Simulation summary

When Au1 Pd5 Sn3 (P6$_3$/mcm, no. 193) (7.5 GPa) is calculated with DFT-HSE06, the electronic density of states near the Fermi level (within about 0.4 eV) is 0.239 states/eV per atom. We ran DFT-PBEsol on ZrRuSi (Pnma) (on the lattice of TiRuSi) and found that its electronic density of states near the Fermi level (within about 0.4 eV) is 0.519 states/eV per atom. We ran DFT-r2SCAN on Hf5TiRh8In2 (P2/m) (+2.4% biaxial strain in the (100) plane, other dimensions held) and found that its electronic density of states near the Fermi level (within about 0.4 eV) is 0.636 states/eV per atom, its total energy per atom referenced to zero strain is 21.37 meV/atom and its mean in-plane stress (negative in compression) is 7.901 GPa. We ran BLYP on Al8SiCN4S2 (Amm2) (-1.5% uniaxial strain along [100]) and found that its electronic density of states near the Fermi level (within about 0.4 eV) is 0.124 states/eV per atom. We ran DFT-PBEsol on ordered Ta$_2$V$_3$Sn$_{0.5}$Si$_{0.5}$ (P$\bar{3}$m1, no. 164) and found that its electronic density of states near the Fermi level (within about 0.4 eV) is 1.021 states/eV per atom. When pyrochlore Lu$_2$V$_2$O$_7$ (FM ordering) is calculated with r2SCAN+rVV10, the electronic density of states near the Fermi level (within about 0.4 eV) is 0.234 states/eV per atom, the degree of spin polarisation around E$_F$ is 99.98 % and the highest spin magnetic moment among all atomic sites is 1.007 μB. In the lab, Lu2V2O7 (Fd-3m) shows an ordered moment of 0.95 μB (powder, for V, 5 K, SQUID saturation moment per V). When Fe1 Sn2 (Fddd, no. 70) is calculated with optB88-vdW (remark: doubtful: the average over energy may be far from the value at the Fermi level itself, and can even change the other way), the electronic density of states near the Fermi level (within about 0.4 eV) is 0.710 states/eV per atom. We ran MS-PBEl on Al1 In3 Mn6 Sn2 Zr1 (P$\bar{6}$m2, no. 187) (spins antiparallel between neighbouring (0001) planes) and found that its electronic density of states near the Fermi level (within about 0.4 eV) is 0.775 states/eV per atom and its highest spin magnetic moment among all atomic sites is 2.717 μB.